Simulation summary

r2SCAN meta-GGA run on Ba2Mg(BO3)2 [R-3m] finished: formation energy per atom = -3.02 eV atom⁻¹
Quantum ESPRESSO (PBE, equivalent core) run on HO–Si(NH)–O–Si–SH dimers at +1.5% strain finished: O 1s XPS peak shift = 0.11 eV, ΔEB(Si 2p) of the right atom = 1.52 eV
DFT (PBE) run on Th2GeS [P4/nmm], (001) surface plane finished: electron work function = 2.23 eV
optB86b-vdW run on La2TeI2 [R-3m] finished: magnetic moment per atom = 0.00 Bohr magnetons per atom
r2SCAN meta-GGA run on NaReN2 [R3m] finished: bulk modulus B0 = 197 GPa
r2SCAN meta-GGA run on MgAl6SiC4O4 [Pm] finished: mass density = 3.05 g cm⁻³, E_coh = 5.84 eV atom⁻¹
r2SCAN+rVV10 run on CsPtGe2Sb [I4mm] finished: formation energy per atom = -0.29 eV atom⁻¹
Our DFT code (PBE) run on HfN/AlN (14 ML)/GaN at −2.4% strain with In in channel layer 2 (remark: planes in order from the GaN) finished: carrier density per unit area = 41.5 10¹²/cm², average barrier height = 1.55 eV, minimum buckling height of the nitride planes = 0.60 Å, 2DEG depth = 3.70 Å, intersubband spacing = 1.10 eV
r2SCAN+rVV10 run on TbScCl6 [R-3] (remark: 4f moments left out) finished: magnetic moment per atom = 0.00 Bohr magnetons per atom
r2SCAN+rVV10 run on 1T-Nb2CS2 [P-3m1] finished: formation energy per atom = -1.05 eV atom⁻¹
r2SCAN meta-GGA run on RaNi2As2 [I4/mmm], (102) surface, no spin finished: electron work function = 3.63 eV
r2SCAN+D4 run on kyawthuite (bismuth antimonate) finished: magnetic moment per atom = 0.00 Bohr magnetons per atom
the learned potential PET-MAD (on structures that it relaxed and DFT didn't) run on NaNiCoO4 [P2/m], ion: Na, by: vacancy finished: MLIP energy barrier for sodium migration via the vacancy mechanism = 0.63 eV
r2SCAN meta-GGA run on LaCuAs2 [Fmm2] finished: formation energy per atom = -1.00 eV atom⁻¹
HSE06, with the vacuum from r2SCAN+rVV10 run on TlCuI2 [I-4m2], (116) surface plane finished: E_vac − E_VBM (HSE06) = 5.76 eV, electron affinity χ of the lowest-energy surface calculated with HSE06 = 3.46 eV
r2SCAN meta-GGA run on CIPS (CIPS) [Cc] finished: formation energy per atom = -0.41 eV atom⁻¹
Our DFT code (PBEsol) run on Si: the Si(001) surface with 1 B, 2 P and 2 H added, and 2 Si removed, structure c9e5cf finished: ΔE vs. initial structure = -2.21 eV
DFT-LDA run on YbPd2Pb [Fm-3m] finished: formation energy per atom = -0.62 eV atom⁻¹
r2SCAN meta-GGA run on samarium scandate (SmScO3) [R-3c] finished: mass density = 6.34 g cm⁻³, energy relative to the most stable decomposition products = 66 meV/atom
DFT (PBE) run on Co2P-type MnFeP finished: maximum local magnetic moment = 2.44 μB, Js = 0.83 T, Fermi-level spin polarization magnitude = 2 %, energy advantage of parallel spin alignment over the best alternative arrangement = 16 meV per magnetic atom; vs experiment: ordered moment 2.6 μB (for Mn)
r2SCAN+rVV10 run on Rb3B2C6 [R-3m] finished: computed VBM–CBM gap = 0.00 eV
r2SCAN meta-GGA run on LuAlO3 [Pnma] finished: energy gain upon hole self-trapping = 0.47 eV, hole polaron level depth (ε_pol − E_VBM) = 1.71 eV
HSE06+D3 run on Cu2ZnSiTe4 [I-42m] finished: magnetic moment per atom = 0.00 Bohr magnetons per atom
VASP (PBEsol) run on 600 °C-grown GaAs + 32% AlAs alloy (anion share 0.5, Be dopant at 10^18.85 atoms/cm³) (remark: in holes, at the solubility limit) finished: common logarithm of the doping limit per cubic centimetre = 20.14